| compound | symmetry | case | functional | remark | result | expt. |
|---|---|---|---|---|---|---|
| α-Sn | Fd-3m | +1.5% biaxial strain in the (001) plane | LDA | - | density of states within about 0.2 eV of the Fermi level 0.066 states/eV per atom; energy relative to the unstrained cell 3.203 meV/atom; mean in-plane stress, positive in tension 0.950 GPa | - |
| fluorite-type ScH$_{2}$ | Fm$\bar{3}$m, #225 | - | r2SCAN | - | density of states within about 0.2 eV of the Fermi level 0.224 states/eV per atom; mean Fermi velocity 5.919 10⁵ m/s | - |
| Mo$_{4}$FeCoB$_{4}$ (molybdenum iron cobalt boride) | P4/m, #83 | - | PW91 | - | density of states within about 0.2 eV of the Fermi level 0.554 states/eV per atom; spin polarisation near the Fermi level -20.00 %; largest spin moment on one atom 1.827 μB | - |
| Ba$_{2}$Mn$_{3}$As$_{2}$O$_{2}$ | I$\bar{4}$m2, #119 | uniaxial [110] strain of -3% | revPBE | - | density of states within about 0.2 eV of the Fermi level 0.360 states/eV per atom; largest spin moment on one atom 3.764 μB | - |
| In5Sn | R32 | - | WC | - | density of states within about 0.2 eV of the Fermi level 0.475 states/eV per atom | - |
| HfMo intermetallic | Cmmm, #65 | - | PBEsol | - | density of states within about 0.2 eV of the Fermi level 1.079 states/eV per atom; mean Fermi velocity 5.257 10⁵ m/s | - |
| BaNi$_{2}$As$_{2}$ (barium nickel arsenide) | C2/m, #12 | - | PBE | - | density of states within about 0.2 eV of the Fermi level 0.721 states/eV per atom | - |
| FeNbS$_{4}$ (iron niobium sulfide) | P$\bar{6}$m2, #187 | - | vdW-DF2 | - | density of states within about 0.2 eV of the Fermi level 0.696 states/eV per atom; spin polarisation near the Fermi level -16.49 %; largest spin moment on one atom 1.583 μB | - |
| Pt2CoNiSi4 | Pm | on the lattice of Pt2PdNiSi4 | PBE | - | density of states within about 0.2 eV of the Fermi level 0.309 states/eV per atom | - |
| CoCuAl3 | P3m1 | - | SCAN | - | density of states within about 0.2 eV of the Fermi level 0.253 states/eV per atom | - |
| TiNbCl$_{6}$ (titanium niobium chloride) | Fm$\bar{3}$m, #225 | under 2 GPa | PBEsol | - | density of states within about 0.2 eV of the Fermi level 0.567 states/eV per atom | - |
| MnCoNi$_{6}$ intermetallic | C2/m, #12 | - | PBE | - | density of states within about 0.2 eV of the Fermi level 1.309 states/eV per atom; spin polarisation near the Fermi level -63.83 %; largest spin moment on one atom 3.269 μB | - |
| NbRu intermetallic | P4/mmm, #123 | under 12 GPa | rSCAN | - | density of states within about 0.2 eV of the Fermi level 1.069 states/eV per atom; mean Fermi velocity 5.031 10⁵ m/s | - |
| TiAl$_{3}$ intermetallic | I4/mmm, #139 | using the HfAl$_{3}$ cell parameters | optB86b-vdW | - | density of states within about 0.2 eV of the Fermi level 0.370 states/eV per atom | - |
| CrVS$_{4}$ (chromium vanadium sulfide) | P$\bar{6}$m2, #187 | - | PBE+D3(BJ) | - | density of states within about 0.2 eV of the Fermi level 0.354 states/eV per atom; spin polarisation near the Fermi level -22.51 %; largest spin moment on one atom 0.575 μB | - |
| LiNbO3-type MnSnO$_{3}$ | - | under biaxial strain of -3% in the (0001) plane | PBEsol | doubtful | density of states within about 0.2 eV of the Fermi level 0.112 states/eV per atom | - |
| cubic antiperovskite MgCNi$_{3}$ | - | under 3 GPa | r2SCAN | - | density of states within about 0.2 eV of the Fermi level 0.834 states/eV per atom | - |
| Ta$_{4}$B$_{3}$ (tantalum boride) | R3m, #160 | - | r2SCAN | - | density of states within about 0.2 eV of the Fermi level 0.490 states/eV per atom | - |
| Li$_{2}$NbSe$_{2}$ (lithium niobium selenide) | P$\bar{4}$m2, #115 | using the Li$_{2}$CrSe$_{2}$ cell parameters | LDA | - | density of states within about 0.2 eV of the Fermi level 1.054 states/eV per atom | - |
| AgIn | P-6m2 | +2.25% uniaxial strain along [11-20], other dimensions held | r2SCAN | - | density of states within about 0.2 eV of the Fermi level 0.288 states/eV per atom; mean Fermi velocity 11.56 10⁵ m/s; energy relative to the unstrained cell 3.067 meV/atom; uniaxial stress, positive in tension 1.820 GPa | - |
| CoPd intermetallic | Pmm2, #25 | AFM, alternating (010) planes | PBEsol | - | density of states within about 0.2 eV of the Fermi level 1.786 states/eV per atom; spin polarisation near the Fermi level -11.62 %; largest spin moment on one atom 1.778 μB; energy relative to the ferromagnetic start 223.0 meV per Co atom | Co0.5Pd0.5 (alloy, Fm-3m): ordered moment = 1.97 μB (for Co, magnetic diffuse neutron scattering) |
| In$_{2}$NSb | P3m1, #156 | using the In$_{2}$NAs cell parameters | LDA | - | density of states within about 0.2 eV of the Fermi level 0.295 states/eV per atom | - |
| MoSi2-type Au$_{2}$Al | - | - | WC | - | density of states within about 0.2 eV of the Fermi level 0.235 states/eV per atom; mean Fermi velocity 11.69 10⁵ m/s | - |
| VN (vanadium nitride) | P6$_{3}$/mmc, #194 | - | PBEsol | - | density of states within about 0.2 eV of the Fermi level 0.356 states/eV per atom | - |
| CoRh | P4/mmm | - | SCAN | - | density of states within about 0.2 eV of the Fermi level 1.020 states/eV per atom; spin polarisation near the Fermi level -25.00 %; largest spin moment on one atom 1.956 μB | - |
| TaNbP$_{2}$ (tantalum niobium phosphide) | P$\bar{6}$m2, #187 | - | PBEsol | - | density of states within about 0.2 eV of the Fermi level 0.176 states/eV per atom; mean Fermi velocity 3.519 10⁵ m/s | - |
| SnCdSSe | - | two-dimensional crystal, using the SnGeSSe cell parameters | AM05 | - | density of states within about 0.2 eV of the Fermi level 0.115 states/eV per atom | - |
| MoZrTaTe$_{6}$ (molybdenum zirconium tantalum telluride) | - | two-dimensional crystal | LDA (VWN) | - | density of states within about 0.2 eV of the Fermi level 0.627 states/eV per atom; largest spin moment on one atom 0.000 μB | - |
| TaTeF$_{2}$ | P4/mmm, #123 | - | WC | - | density of states within about 0.2 eV of the Fermi level 0.500 states/eV per atom; mean Fermi velocity 5.189 10⁵ m/s | - |
| FePd intermetallic | R$\bar{3}$m, #166 | under biaxial strain of -1% in the (0001) plane | PBE | - | density of states within about 0.2 eV of the Fermi level 0.796 states/eV per atom; mean Fermi velocity 4.057 10⁵ m/s; spin polarisation near the Fermi level -65.58 %; largest spin moment on one atom 2.904 μB | unstrained FePd (CuAuI type, P4/mmm): ordered moment = 2.85 μB (for Fe) |
| In4S3Te3 | C2/m | - | LDA | - | density of states within about 0.2 eV of the Fermi level 0.224 states/eV per atom | - |
| ZrN (zirconium nitride) | Fm$\bar{3}$m, #225 | using the NbN cell parameters | PBEsol | - | density of states within about 0.2 eV of the Fermi level 0.285 states/eV per atom | - |